With r2SCANh, we obtain for Ba6Al4(B6O13)(B6O14)(BO3)2 in P-1 (on the r2SCAN structure) a calculated min. direct gap of 6.00 eV. Measurements on NiCl2 (R-3m) find a formation enthalpy of -305.3 kJ/mol (298 K). With MS2, we obtain for CdCl2-type NiCl2 in R-3m a formation enthalpy of -0.98 eV atom⁻¹. With AM05, we obtain for Ni3V2O8 in Cmce a C33 of 232 GPa, a C44 of 60.9 GPa and a C66 of 63.2 GPa. In experiments on KF (Fm-3m), the highest zone-centre phonon is 185.8 cm⁻¹. With AM05, we obtain for carobbiite (KF) (remark: without LO-TO splitting) a maximum zone-center phonon frequency (no LO-TO splitting) of 162 cm-1.